First-principles data

Task: estimate the r2SCAN result for PtS (P42/m) (-3% uniaxial strain along [110]).
Answer: average volume per atom 17 Å3/atom
Experiment gives unstrained PtS (P42/mmc) a volume of 18.36 Å³/atom (diffraction).

Q: What does PBEsol give for Lu2Cu2S2TeSe (Cm)?
A: The harmonic mean of the directional hole effective masses is 0.272 m_e, the modulus of rigidity (Hill average) is 30.00 GPa, the Young's modulus E in the Hill approximation is 77.09 GPa, the Poisson's ratio from the Hill-averaged bulk and shear moduli is 0.285 and the speed of sound (longitudinal, polycrystalline) is 3.708 km s⁻¹.

Q: What does AM05 give for NbN (Cm)?
A: The density of electronic states g(E) within roughly 0.2 eV on either side of the Fermi level is 0.389 states/eV per atom and the average v_F is 2.536 10⁵ m/s.

Q: What does r2SCAN+SOC give for Au2MgSSe3Sn (Cm)?
A: The formation energy per atom is -0.4 eV per atom.

Q: What does r2SCAN give for AgIrLa2 (P4/mmm)?
A: The density of electronic states g(E) within roughly 0.2 eV on either side of the Fermi level is 0.698 states/eV per atom and the average v_F is 5.826 10⁵ m/s.

Q: What does HSE06 give for Be4CdSSe4 (I-4m2)?
A: The calculated bandgap energy is 3.2 eV.

Task: estimate the PBEsol result for Ni2P (Fm-3m).
Answer: formation energy per atom -0.6 eV per atom
Measurements on Ni2P (P-62m) find a formation enthalpy of -44 kcal/mol (298 K).

Task: estimate the PBEsol result for SrSc2O4 (Ama2) (+0.5% biaxial strain in the (010) plane).
Answer: wavenumber of the lowest-lying optical phonon at the Brillouin zone centre (negative if imaginary) -48.14 cm⁻¹, one-third of the trace of the high-frequency dielectric tensor 3.513 and orientationally averaged refractive index in the long-wavelength limit 1.874